- In3PAs2 (P3m1), +3% biaxial strain in the (0001) plane: RPBE (remark: doubtful: the gap is so narrow that the bands may be crossed or inverted) calculated smallest direct gap 0.113 eV [observed: unstrained In3PAs2 (alloy, F-43m): band gap 0.7 eV (0 K, transmission edge and photoluminescence)]
- LaY (P-6m2), +3.6% biaxial strain in the (0001) plane: SCAN calculated energy gap 0.00 eV [observed: unstrained LaY (phase not stated): band gap 0 eV (a metal, no gap)]
- ilmenite CoSnO3 (R-3), on the lattice of MnSnO3: r2SCAN mean NN distance 2.074 Å, Co-site bond length averaged over the 6 nearest neighbours 2.199 Å
- Zn3NiBr8, sheet: PBEsol EA 5.37 eV
- HfGe2SiO8 (C222): PBE conduction-band effective mass 0.44 m_e
- TlNa2 (P6/mmm): PBEsol (remark: without LO-TO splitting) top zone-centre optical mode 163 1/cm
- ordered Mg0.75Zn0.25F2 (Immm): HSE06 calculated energy gap 8.00 eV
- AlAsO4 (P3221): rSCAN conduction-band effective mass 0.50 m_e
- Hf2WGeO8 (P2): PET-OMat-S (machine-learned potential) Hill shear modulus 26.02 GPa, E_VRH 73.13 GPa, ν (Hill average) 0.406, longitudinal acoustic velocity (polycrystalline average) 4.769 km s⁻¹, polycrystalline transverse sound velocity 1.902 km s⁻¹, Debye temperature derived from elastic moduli 264.5 K
- MoSSe (P3m1), +1% biaxial strain in the (0001) plane, other dimensions held: HSE06@PBE calculated smallest direct gap 1.050 eV
- GaSbTe3, two-dimensional (2D) nanosheet: PBEsol heat of formation -0.09 eV per atom
- Ga3AsSb2 (P3m1), +3.6% uniaxial strain along [1-100]: r2SCAN calculated energy gap 0.00 eV
- Ta2Nb2CN3 (P4/mmm): revTPSS density of states within about 0.2 eV of the Fermi energy 0.466 states/eV per atom
- Li2ScBiS4 (C2/m): MACE-MPA-0 (machine-learned potential) mean atomic volume 20.0 Å³/atom
- ScGa2AlO6 (R3): PBE bulk modulus B 192 GPa
- ordered AlP0.75As0.25 (Amm2): r2SCAN a 3.910 Å, length of lattice vector b 7.818 Å, unit-cell parameter c 11.05 Å, crystal density 2.712 g/cm3, mean NN distance 2.382 Å, d_min(P–first shell) 2.369 Å
- GeBiSbTe4, sheet: PBE+rVV10L (remark: doubtful) EA 4.28 eV
- ScAlO3 (R3c): PBE heat of formation -3.21 eV per atom
- TiMo (R-3m), at 6 GPa: PET-OMat-S (machine-learned potential) mean atomic volume 15.7 Å³/atom
- cotunnite HfO2, +1% biaxial strain in the (010) plane: PBE a 5.609 Å, length of lattice vector b 3.305 Å, unit-cell parameter c 6.569 Å, crystal density 11.48 g/cm3, mean NN distance 2.152 Å, d_min(Hf–first shell) 2.141 Å [observed: unstrained HfO2 (phase not stated): density 10 g/cm³]
- Ga2O3 (Pna21), on the lattice of Al2O3: r2SCAN (remark: doubtful) hole effective mass m_h* harmonically averaged over directions 1.968 m_e
- Cu4VO4 (I-4): PET-OMat-S (machine-learned potential) C44 40.33 GPa, ν (Hill average) 0.396, longitudinal acoustic velocity (polycrystalline average) 4.844 km s⁻¹, polycrystalline transverse sound velocity 2.009 km s⁻¹, Debye temperature derived from elastic moduli 298.4 K
- SrSnTi2O6 (P4/mmm): SevenNet-l3i5 (machine-learned potential) (remark: without LO-TO splitting) top zone-centre optical mode 684 1/cm
- SnSi2 (Imm2), +1.12% shear strain between [010] and [001]: r2SCAN hole effective mass m_h* harmonically averaged over directions 0.152 m_e, strain energy 0.579 meV/atom, tangential stress 0.672 GPa